DFT results

compound, space group, system, theory, atomic volume [Å³/atom], experiment
L12 Pt3In, Pm-3m, under uniaxial strain of +0.75% in the [111] direction, DFT (PBEsol), 16.0, unstrained Pt3In (Pm-3m): volume 15.86 Å³/atom (diffraction)
Ag2CdSiS2Te2, Fmm2, -, DFT-LDA, 25.3, -
Mg2Pb2SnS5, R3m, -, HISS, 22.4, -
Na2Ag2Al, Immm, -, r2SCAN+SOC, 23.0, -
HfZr2, P6/mmm, "biaxial ε∥ = -1.5%, (0001) plane", r2SCAN+SOC, 22.1, -
Sc3TiN4, Cmmm, -, HSE06 hybrid DFT, 10.7, -
PbSn2ZnSe2S2, Cm, -, r2SCAN+rVV10+SOC, 26.4, -
CuAlCOCl4, P-1, +1% uniaxial strain along [100], r2SCAN+D3(BJ), 23.0, "unstrained CuAlCOCl4 (P-1): volume 24.41 Å³/atom (298 K, diffraction)"